DFT results

| Crystal | Symmetry | System | Functional | Remark | top zone-centre optical mode [cm-1] | measured |
|---|---|---|---|---|---|---|
| Al2Li3La | P6/mmm | - | PBEsol | without LO-TO splitting | 459 | - |
| C3H5Br5NNb | Pna21 | - | r2SCAN+D3(BJ) | without LO-TO splitting | 3140 | - |
| Co4CuIn3 | P4/mmm | - | PBEsol | without LO-TO splitting | 242 | - |
| Ni3CaSiGe3O12 | R-3 | - | PET-OMat-S (machine-learned potential) | without LO-TO splitting | 712 | - |
| ZrBi2CaO6 | R3 | - | SevenNet-0 (machine-learned potential) | without LO-TO splitting | 603 | - |
| AlInO3 | R3c | - | PBEsol | without LO-TO splitting | 675 | - |
| WAsS5 | C2/c | - | MACE-MPA-0 (machine-learned potential) | without LO-TO splitting | 353 | - |
| IrNa2Br6 | Fm-3m | - | PBEsol | without LO-TO splitting | 241 | - |
| ZnRh7 | Fm-3m | - | PBEsol | without LO-TO splitting | 264 | - |
| CrMgO3 | Cmcm | - | SevenNet-0 (machine-learned potential) | without LO-TO splitting | 739 | - |
| WV3Ta4 | P4/mmm | - | PET-OMAD-S (machine-learned potential) | without LO-TO splitting | 238 | - |
| Ca2Sc3S6 | C2/m | - | MACE-MPA-0 (machine-learned potential) | without LO-TO splitting | 293 | - |
| Ge7Si | P-4m2 | -1% uniaxial strain along [100] | r2SCAN | without LO-TO splitting | 403 | - |
| Zn2Hg4S3Te3 | P3m1 | - | Stillinger-Weber (force field) | without LO-TO splitting | 398 | - |
| Fe2CoB2 | Immm | - | SevenNet-0 (machine-learned potential) | without LO-TO splitting | 888 | - |
| CoFe2Ti3 | Cm | - | MACE-MPA-0 (machine-learned potential) | without LO-TO splitting | 279 | - |
| ScHgCsF6 | P312 | - | PET-MAD-S 1.6 (machine-learned potential) | without LO-TO splitting | 477 | - |
| Rh6Hf2C | Fm-3m | - | PBEsol | without LO-TO splitting | 602 | - |
| double perovskite WCdBa2O6 | - | - | r2SCAN | without LO-TO splitting | 846 | highest zone-centre phonon 845 cm⁻¹ (powder, Raman) |
| PtZrO4 | I41md | - | MACE-MPA-0 (machine-learned potential) | without LO-TO splitting | 693 | - |
| Nb6C | P-31m | - | MACE-MPA-0 (machine-learned potential) | without LO-TO splitting | 563 | - |
| C16H28N2S2Zn | C2 | - | rVV10 | without LO-TO splitting | 3093 | - |
| CoVSi | P-62m | - | MACE-MPA-0 (machine-learned potential) | without LO-TO splitting | 438 | - |
| Y4HfRh5 | P4/mmm | - | PET-OMat-S (machine-learned potential) | without LO-TO splitting | 211 | - |
| Hg2Cu9Ge | P4/mmm | - | HSE06 | without LO-TO splitting | 204 | - |
| C10H10Cl4N2Pt | C2/m | - | HSE06+D3(BJ) | without LO-TO splitting | 3284 | - |
| BaMn2PBi | I4mm | - | MACE-MPA-0 (machine-learned potential) | not the ground state; without LO-TO splitting | 309 | - |
| CS2 | P42/mnm | +2.25% isotropic strain within the (001) plane | rVV10 | without LO-TO splitting | 1480 | unstrained CS2 (Cmce): highest zone-centre phonon 1530 cm⁻¹ (ATR infrared) |
| Cu2STe | R3m | - | SevenNet-l3i5 (machine-learned potential) | without LO-TO splitting | 314 | - |
| Cr3Ta5 | P4/mmm | - | PBEsol | without LO-TO splitting | 275 | - |
| GeC | P63/mmc | uniaxially strained by -3.6% along [0001] | LDA | without LO-TO splitting | 894 | - |
| Al8Ga4PtCuY2 | I4/mmm | - | SevenNet-l3i5 (machine-learned potential) | without LO-TO splitting | 325 | - |